Simulation summary

We ran r2SCAN meta-GGA on LuCu₄In [F4̄3m, no. 216] (+3.6% (001) biaxial strain) and found that its volume is 15.6 Å³ per atom. We ran r2SCAN meta-GGA on HfNbSi₂CGe₃ [Cm, no. 8] and found that its volume is 16.9 Å³ per atom. We ran r²SCAN+D3(BJ) on BaLaCuSe₃ [Cmcm, no. 63] and found that its hole mass (harmonic mean over directions) is 0.630 m_e. When GaBP₂ [R3m, no. 160] (-1.5% uniaxial strain parallel to [11̄00]) is calculated with PET-MAD-S 1.6+D3(BJ) (machine-learned potential), the volume is 15.4 Å³ per atom. When TiRhAl₄ [Cmmm, no. 65] is calculated with MS1, the density of states within about 0.2 eV of the Fermi level is 0.629 states/eV per atom. When YGeNO₂ [Imma, no. 74] is calculated with HSE06 hybrid DFT, the formation energy is -1.85 eV per atom. We ran DFT (PBEsol) on LiTaIrGa [F4̄3m, no. 216] and found that its electron effective mass is 0.36 electron masses. We ran r2SCAN meta-GGA on FeCo2Ga [Fm-3m] (remark: without LO-TO splitting) and found that its highest zone-center phonon is 268 cm⁻¹. We ran DFT-LDA on Zn₃SeS₂ [Cc, no. 9] (remark: doubtful: it includes the strain energy of another functional's geometry) and found that its formation energy is -0.82 eV per atom. We ran SevenNet-l3i5+D3(BJ) (machine-learned potential) on La3NOS2 [C2/m] and found that its formation energy is -2.51 eV per atom. As measured, Fe2AlB2 (Cmmm) has an ordered moment of 1.22 μB (for Fe, 5 K, SQUID saturation magnetization per Fe atom). We ran r2SCAN meta-GGA on Fe₂AlB₂ [Cmmm, no. 65] and found that its density of states within about 0.2 eV of the Fermi level is 0.139 states/eV per atom, its spin polarisation near the Fermi level is 66.96 % and its largest spin moment on one atom is 1.603 μB. When ordered CdAl₀.₇₅Ga₀.₂₅AsO [P1, no. 1] is calculated with r2SCAN meta-GGA (remark: doubtful), the mean electronic relative permittivity is 7.941 and the long-wavelength refractive index (mean over directions) is 2.818. We ran GW (G₀W₀@r²SCAN) on ordered K₀.₅Rb₁.₅GeAs₂ [Cm, no. 8] and found that its calculated band gap is 1.91 eV. We ran HSE06 hybrid DFT on Rb₂CdGeS₄ [I4̄, no. 82] and found that its elastic Debye temperature is 174.1 K. We ran HSE06 hybrid DFT on AgZrPd₂ [P4/mmm, no. 123] (same cell size and shape as MgZrPd₂) and found that its density of states within about 0.2 eV of the Fermi level is 0.480 states/eV per atom and its mean Fermi velocity is 5.348 10⁵ m/s. When ScY₄N₅ [I4/m, no. 87] is calculated with r2SCAN meta-GGA, the hole mass (harmonic mean over directions) is 0.385 m_e. When Au₆BSn₂ [Fm3̄m, no. 225] (same cell size and shape as Ni₆BSn₂) is calculated with HSE06 hybrid DFT, the calculated band gap is 0.00 eV. When CuMg₂AlTe₄ [I4̄2m, no. 121] is calculated with r2SCAN meta-GGA, the formation energy is -0.72 eV per atom. When FrK2F3 [P-3m1] is calculated with HSE06 hybrid DFT (remark: without LO-TO splitting), the highest zone-center phonon is 264 cm⁻¹. When LuTaS₄ [C2/c, no. 15] is calculated with SevenNet-0 (machine-learned potential), the bulk modulus is 56 GPa. We ran SevenNet-0 (machine-learned potential) on TaAlC₂ [P4/mmm, no. 123] (same cell size and shape as HfAlC₂) (remark: without LO-TO splitting) and found that its highest zone-center phonon is 673 cm⁻¹. We ran M05 on In₂PbBr₂I₂ [C2/m, no. 12] (+2.4% (100) biaxial strain) and found that its calculated smallest direct gap is 3.128 eV. We ran DFT (PBEsol) on Ba₂BeN₂ [I4/mmm, no. 139] (remark: doubtful) and found that its static dielectric constant is 44.8. When PbGe₁₂Si₃ [P3m1, no. 156] is calculated with r2SCAN meta-GGA (remark: without LO-TO splitting), the highest zone-center phonon is 397 cm⁻¹. We ran r²SCAN+rVV10 on LaYTa2O8 [P2] and found that its volume is 12.9 Å³ per atom. When NiPtAg₂O₄ [P2/m, no. 10] (+1.5% uniaxial strain parallel to [010]) is calculated with HSE06 hybrid DFT, the calculated band gap is 1.89 eV. We ran DFT-LDA on Ba3SrTa2Se9 [P-3m1] (remark: doubtful: it includes the strain energy of another functional's geometry) and found that its formation energy is -1.30 eV per atom. When LiGeAs [R-3m] is calculated with r²SCAN+rVV10 (remark: doubtful: the gap is so narrow that the bands may be crossed or inverted), the calculated smallest direct gap is 0.064 eV. We ran DFT (PBEsol) on TaTiCN [Pmn21] and found that its density of states within about 0.2 eV of the Fermi level is 0.277 states/eV per atom, its shear modulus (Hill average) is 158.5 GPa, its Young's modulus (Hill average) is 405.7 GPa, its Poisson's ratio (Hill average) is 0.280, its longitudinal speed of sound in a polycrystal is 7.064 km/s and its transverse speed of sound in a polycrystal is 3.907 km/s. We ran PET-OMat-S (machine-learned potential) on NaInZrSe₃ [P2₁/m, no. 11] and found that its formation energy is -1.05 eV per atom. When MgCd4S3Te2 [R3m] is calculated with MACE-MPA-0 (machine-learned potential), the lowest optical phonon at the zone centre (negative if imaginary) is 23.29 cm⁻¹. When Ca₄Pd₄ZnAg [C2/m, no. 12] is calculated with DFT (PBEsol), the density of states within about 0.4 eV of the Fermi level is 0.380 states/eV per atom, the shear modulus (Hill average) is 28.57 GPa, the Young's modulus (Hill average) is 75.68 GPa, the highest zone-centre vibration of the computed cell is 227.3 cm⁻¹, the energy of mixing from Ca2Pd2Zn and Ca2Pd2Ag in the Immm structure is -5.401 meV/atom and the Poisson's ratio (Hill average) is 0.325.